formula & space group & system & expt. & functional & remark & highest-frequency Γ mode without LO–TO splitting [cm-1] \\
\hline
Lu2In3Zn3 & Pmm2 & - & - & PET-OMAD-S (machine-learned potential) & without LO-TO splitting & 160 \\
YGaO$_3$ & R32, rhombohedral & - & - & DFT-PBEsol & without LO-TO splitting & 630 \\
WCo$_4$Ni$_3$ & P$\bar{4}$m2, tetragonal & - & - & PET-OMat-S (machine-learned potential) & without LO-TO splitting & 250 \\
ScYO$_3$ & R3c, rhombohedral & - & - & MACE-MPA-0+D3(BJ) (machine-learned potential) & without LO-TO splitting & 626 \\
zinc-blende ZnS & F$\bar{4}$3m, cubic & -1.5% biaxial strain in the (001) plane & unstrained ZnS (F-43m): highest zone-centre phonon 277 cm⁻¹ (Raman scattering at room temperature) & DFT-PBE & without LO-TO splitting & 271 \\
GeHf$_2$N$_4$ & Pm, monoclinic & - & - & SevenNet-0 (machine-learned potential) & without LO-TO splitting & 823 \\
Cu$_2$NCl & C2, monoclinic & - & - & PET-OMat-S (machine-learned potential) & without LO-TO splitting & 532 \\
LuInGa$_2$O$_6$ & P$\bar{3}$m1, trigonal & - & - & DFT-PBEsol & without LO-TO splitting & 681 \\